Calculated properties

At the r²SCAN+rVV10 level, SrIn2As2 (space group P63/mmc) (remark: without LO-TO splitting) shows a highest-frequency Γ mode without LO–TO splitting of 212 cm-1. According to DFT (r2SCAN), ThAu (space group Cmcm) (remark: without LO-TO splitting) has a highest-frequency Γ mode without LO–TO splitting of 119 cm-1. At the r²SCAN+rVV10 level, monoclinic AuS (space group C2/m) (remark: without LO-TO splitting) shows a highest-frequency Γ mode without LO–TO splitting of 349 cm-1. At the DFT (r2SCAN) level, BaPtF6 (space group R-3) (remark: without LO-TO splitting) shows a highest-frequency Γ mode without LO–TO splitting of 598 cm-1. At the DFT (r2SCAN) level, rhombohedral YBi(BO<sub>3</sub>)<sub>2</sub> (space group R-3) (remark: without LO-TO splitting) shows a highest-frequency Γ mode without LO–TO splitting of 1239 cm-1. According to DFT (r2SCAN), cubic ZrB<sub>12</sub> (space group Fm-3m) (remark: without LO-TO splitting) has a highest-frequency Γ mode without LO–TO splitting of 1104 cm-1. When ZrB12 (Fm-3m) is measured, the highest zone-centre phonon is 1090 cm⁻¹ (single crystal, polarised Raman scattering). According to DFT (r2SCAN), tetragonal Sr<sub>2</sub>CaRuO<sub>6</sub> (space group I4/m) (remark: has imaginary modes; without LO-TO splitting) has a highest-frequency Γ mode without LO–TO splitting of 752 cm-1. At the DFT (r2SCAN) level, cubic perovskite CsSrF<sub>3</sub> (remark: without LO-TO splitting) shows a highest-frequency Γ mode without LO–TO splitting of 355 cm-1. According to r²SCAN+U, BaCo(CO3)2 (space group P-1) (remark: has imaginary modes; without LO-TO splitting) has a highest-frequency Γ mode without LO–TO splitting of 1422 cm-1. At the r²SCAN+rVV10 level, RbSeH (space group P21/m) (remark: without LO-TO splitting) shows a highest-frequency Γ mode without LO–TO splitting of 2353 cm-1. According to r²SCAN+rVV10, monoclinic C<sub>4</sub>H<sub>4</sub>MnN<sub>8</sub>O<sub>2</sub> (space group P2<sub>1</sub>/c) (remark: without LO-TO splitting) has a highest-frequency Γ mode without LO–TO splitting of 3246 cm-1. According to DFT (r2SCAN), tetragonal Fe<sub>2</sub>MnAl (space group I4mm) (remark: without LO-TO splitting) has a highest-frequency Γ mode without LO–TO splitting of 360 cm-1. According to DFT (r2SCAN), trigonal SrZn<sub>2</sub>P<sub>2</sub> (space group P-3m1) (remark: without LO-TO splitting) has a highest-frequency Γ mode without LO–TO splitting of 303 cm-1. When SrZn2P2 (P-3m1) is measured, the highest zone-centre phonon is 313 cm⁻¹ (film, Raman). At the r²SCAN+rVV10 level, AgP15 (space group P-1) (remark: without LO-TO splitting) shows a highest-frequency Γ mode without LO–TO splitting of 475 cm-1. According to r²SCAN+rVV10, orthorhombic Ba<sub>2</sub>SrBi<sub>2</sub> (space group Cmc2<sub>1</sub>) (remark: without LO-TO splitting) has a highest-frequency Γ mode without LO–TO splitting of 143 cm-1. At the r²SCAN+rVV10 level, Sn4Se3S (space group Pm) (remark: without LO-TO splitting) shows a highest-frequency Γ mode without LO–TO splitting of 253 cm-1.